Benchmark for ZnCoP2O7 (P21/c)

Volume: calculated: r2SCAN+U 11 Å³/atom | measured: 10.92 Å³/atom (294 K, diffraction)